According to DFT-PBEsol, Co2Sr3O6 [I4/mmm, no. 139] has a magnetization M of 0.45 μB per atom. Experimentally, Co2Sr3O6 (R-3c) has a saturation moment per atom of 0.4091 μB (powder, in a saturating field, SQUID magnetometry). According to optB88-vdW, Co4TiGe3 [I4/mmm, no. 139] has a magnetization M of 0.32 μB per atom. According to DFT (LDA), WRuO5 [I4mm, no. 107] has a magnetization M of 0.00 μB per atom. At the DFT (LDA) level, MoRb2OBr5 [I4mm, no. 107] (in the Cs2MoOBr5 lattice) shows a magnetization M of 0.11 μB per atom.